Calculated properties

With rigid-ion Morse (force field), we obtain for Mg<sub>3</sub>ZnO<sub>4</sub> (space group Cmmm) (under biaxial strain of -3% in the (001) plane) a volume per atom of 9 Å3/atom.
Calculations on TaNbCN (space group P4/mmm) with PBEsol yield a volume per atom of 11 Å3/atom.
Calculations on K<sub>5</sub>Cl<sub>3</sub>Br<sub>2</sub> (space group Immm) with optB88-vdW yield a volume per atom of 33 Å3/atom.
With r²SCAN, we obtain for Hf<sub>2</sub>TiCN<sub>2</sub> (space group Imm2) (under biaxial strain of +2.25% in the (001) plane) a volume per atom of 12 Å3/atom.
Calculations on WAs<sub>2</sub> (space group I4/mmm) with PBE+D3(BJ) yield a volume per atom of 17 Å3/atom.
With PBE+D4, we obtain for GaAl (space group R-3m) (remark: doubtful: the k-mesh, or the interpolation on it, may be too coarse) a volume per atom of 16 Å3/atom.
Calculations on In<sub>3</sub>GaP<sub>4</sub> (space group Pmm2) (under biaxial strain of -1.5% in the (001) plane) with PBEsol yield a volume per atom of 24 Å3/atom.
With PET-OMAD-S (machine-learned potential), we obtain for Hf<sub>3</sub>TaTi<sub>2</sub>N<sub>6</sub> (space group C2/m) a volume per atom of 11 Å3/atom.
With EAM (force field), we obtain for Au3Ag5 (space group Pm) (-2% uniaxial strain along [100]) a volume per atom of 17 Å3/atom.
As measured, RbH (Fm-3m) has a volume of 27.35 Å³/atom (298 K, diffraction). With PBEsol, we obtain for rock-salt RbH (space group Fm-3m) a volume per atom of 26 Å3/atom.
With PET-OMat-S (machine-learned potential), we obtain for V<sub>12</sub>AlSn<sub>3</sub> (space group Pmmm) (under biaxial strain of +0.75% in the (100) plane) a volume per atom of 15 Å3/atom.
With PET-OMAD-S (machine-learned potential), we obtain for Hf<sub>2</sub>NbO<sub>6</sub> (space group P-3m1) a volume per atom of 10 Å3/atom.